Computed values

Formula & Symmetry & Case & Method & Remark & Calculated bandgap energy [eV] & measured \\
\hline
Pd$_3$InSn & No. 12 & (100)-oriented surface, film thickness 14.6 Å & HSE & - & 0.00 & - \\
MgCdZn$_2$Se$_3$S & No. 8 & - & evGW@r2SCAN & - & 2.82 & - \\
Sc$_3$Rh$_2$Ag & No. 123 & (110)-oriented surface, film thickness 4.5 Å & r2SCAN+D3(BJ)-ATM & - & 0.00 & - \\
Nb$_2$RhAu$_2$ & No. 71 & (010)-oriented surface, film thickness 8.0 Å & HISS+SOC & - & 0.00 & - \\
Ti$_4$Ru$_3$ & No. 148 & - & GGA-PBEsol & - & 0.00 & - \\
CsCuBr$_3$ & No. 139 & - & HSE & - & 0.48 & CsCuBr3 (orthorhombic, face-sharing octahedral dimers, C2221): band gap = 1.8 eV (powder, 300 K, diffuse reflectance UV-Vis) \\
ordered Zr$_{0.5}$Ti$_{0.5}$O$_2$ & No. 113 & (100)-oriented surface, film thickness 7.1 Å & HSE & - & 4.31 & bulk Zr0.5Ti0.5O2 (alloy, Pbcn): band gap = 3.65 eV (diffuse reflectance at room temperature) \\
NbW2Mo & F-43m & (110) surface, 4.5 Å film & HSE & - & 0.00 & - \\
PtNiZn$_3$ & No. 15 & (001)-oriented surface, film thickness 4.3 Å & r²SCAN & - & 0.00 & - \\
LiBaBi & P4/nmm & (100) surface, 10.0 Å film & HSE & - & 0.91 & - \\
Cd$_4$HgSeTe$_4$ & No. 8 & (010)-oriented surface, film thickness 9.1 Å & GGA-PBEsol & - & 1.17 & - \\
YbHCl & No. 129 & - & RS-DDH & 4f levels left out & 5.62 & - \\
Ge$_2$Bi$_2$Se$_5$ & No. 164 & - & evGW0@r2SCAN & - & 0.62 & - \\
Ca3Pd2Au & Cmmm & (010) surface, 22.2 Å film & HSE & - & 0.00 & - \\
Mn2Al & I4/mmm & - & HSE & - & 0.00 & - \\
HfTi2SiO8 & Imm2 & - & HSE & - & 3.44 & - \\